GW (G0W0 from HSE06) predicts that MgZn$_5$Te$_6$ (space group P3m1) has a theoretical smallest direct gap of 2.755 eV.
PBEsol gives pentacopper silicide (space group P$\bar{6}$2m) a density of states within about 0.2 eV of the Fermi level of 0.314 states/eV per atom, a shear modulus (Hill average) of 57.41 GPa, a Young's modulus (Hill average) of 154.8 GPa, an elastic constant C11 of 244.8 GPa, an elastic constant C12 of 154.5 GPa and an elastic constant C13 of 107.8 GPa.
r2SCAN predicts that ordered Cd$_{0.2}$Zn$_{0.8}$O (space group R3m) has a theoretical band gap of 0.59 eV.
PBEsol predicts that ordered In$_{0.5}$Al$_{0.5}$N (space group R$\bar{3}$m) (under an applied pressure of 6 GPa) (remark: without LO-TO splitting) has a highest zone-center phonon of 631 cm-1.
PBEsol gives Ca$_2$MgO$_3$ (space group P$\bar{3}$m1) an elastic constant C13 of 66.64 GPa, an elastic constant C33 of 252.1 GPa, an elastic constant C44 of 85.62 GPa, a Poisson's ratio (Hill average) of 0.234, a longitudinal speed of sound in a polycrystal of 8.182 km/s and a transverse speed of sound in a polycrystal of 4.818 km/s.
PET-OMAD-S (machine-learned potential) gives BaSr$_2$Ga$_3$ (space group P$\bar{1}$) a transverse speed of sound in a polycrystal of 2.437 km/s and an elastic Debye temperature of 243.7 K.
r2SCAN gives IrRu (space group I41/amd) a resistivity at 300 K of 7.1 μΩ cm.
LDA predicts that LaRu$_2$B$_2$ (space group Fddd) has a density of states within about 0.2 eV of the Fermi level of 0.427 states/eV per atom.
HSEsol predicts that InAl$_2$N$_3$ (space group Imm2) has a theoretical smallest direct gap of 2.955 eV.
PBEsol predicts that ordered Cd$_{0.25}$Hg$_{0.25}$Zn$_{0.5}$S (space group I$\bar{4}$2m) (remark: doubtful) has a mean electronic relative permittivity of 7.146 and a long-wavelength refractive index (mean over directions) of 2.673.
r²SCAN+SOC predicts that HfZn$_3$ (space group P4/mmm) has a density of states within about 0.2 eV of the Fermi level of 0.401 states/eV per atom.
PBEsol predicts that hafnon (hafnium silicate) (+1.5% uniaxial deformation along [001], cell otherwise fixed) has a lowest optical phonon at the zone centre (negative if imaginary) of 144.9 cm⁻¹.
B3LYP predicts that Cu$_2$SiS$_3$ (space group Cmc2$_1$) has a theoretical band gap of 2.73 eV. As measured, Cu2SiS3 (phase not stated) has a band gap of 2.56 eV.
PBEsol predicts that PtNiGeSi (space group Pmn2$_1$) has a lowest optical phonon at the zone centre (negative if imaginary) of 74.43 cm⁻¹, an electron-phonon coupling constant λ of 0.297 and an electrons' mean free path at 300 K of 8.839 nm.
LDA predicts that Na$_3$AuO (space group Pm$\bar{3}$m) has a volume of 17.6 Å³/atom.
SevenNet-0 (machine-learned potential) gives Na$_3$TaSeS$_3$ (space group Cm) a volume of 29.8 Å³/atom.
rVV10 gives ordered Hf$_{0.2}$Ti$_{0.8}$S$_{0.8}$Se$_{1.2}$ (space group P3m1) (-3.6% axial strain in the [1$\bar{1}$00] direction) a density of states within about 0.4 eV of the Fermi level of 0.359 states/eV per atom, an energy relative to the unstrained cell of 9.524 meV/atom and a uniaxial stress, positive in tension of -3.852 GPa.
HSE06 gives Sc2InTe (space group R3m) (on the lattice of Sc2InSe) a theoretical band gap of 0.00 eV.
LDA predicts that Ag2ZnSiTe4 (space group I-4) has a volume of 27.8 Å³/atom.
r2SCAN predicts that BiInF$_6$ (space group R$\bar{3}$) has a formation energy of -2.65 eV/atom.
PBEsol predicts that AgCuAl$_4$ (space group R$\bar{3}$m) (at the lattice parameters of RuCuAl$_4$) has a resistivity from phonons at 300 K (in the basal plane) of 5.180 μΩ cm, a resistivity from phonons at 300 K (along c) of 5.638 μΩ cm, an electron-phonon coupling constant λ of 0.292 and an electrons' mean free path at 300 K of 19.49 nm.
GW (G0W0 from PBEsol) gives LiTiRhSn (space group F$\bar{4}$3m) a theoretical smallest direct gap of 1.798 eV.
r²SCAN+rVV10 gives WReTe4 (space group R3m) a theoretical band gap of 0.00 eV.
PET-OMat-S (machine-learned potential) gives ZrV$_3$C$_4$ (space group Pmm2) (at the lattice parameters of TiV$_3$C$_4$) (remark: without LO-TO splitting) a highest zone-center phonon of 724 cm-1.
r2SCAN gives K3Br2Cl (space group Cmcm) a static dielectric constant of 5.0.
MACE-MPA-0 (machine-learned potential) predicts that AgZnBiO4 (space group I-4) (remark: doubtful: it relaxed to a cell whose proportions differ from the given one's by over 8%) has a lowest optical phonon at the zone centre (negative if imaginary) of 52.81 cm⁻¹.
r2SCAN gives CaGeSeO$_6$ (space group P312) a formation energy of -1.73 eV/atom.
rev-vdW-DF2 gives monteponite (cadmium oxide) a volume of 13.5 Å³/atom. Experiment gives it a volume of 12.94 Å³/atom (diffraction).
r2SCAN gives HfCuSn (space group P6$_3$mc) (+1% axial strain in the [1$\bar{1}$00] direction) a volume of 18.4 Å³/atom.
r²SCAN+D3(BJ)-ATM gives ordered Cd$_{0.25}$Zn$_{0.75}$S$_{0.75}$Se$_{0.25}$ (space group R3m) (at the lattice parameters of MgZn$_3$S$_3$Se) a mean electronic relative permittivity of 5.673 and a long-wavelength refractive index (mean over directions) of 2.382.
HSE03 gives Y$_3$Co$_2$Ga (space group P4/mmm) (-2.25% equibiaxial strain in (001)) a volume of 20.9 Å³/atom.
PBEsol predicts that Sc$_3$YAlN$_5$ (space group I4mm) has a volume of 11.4 Å³/atom.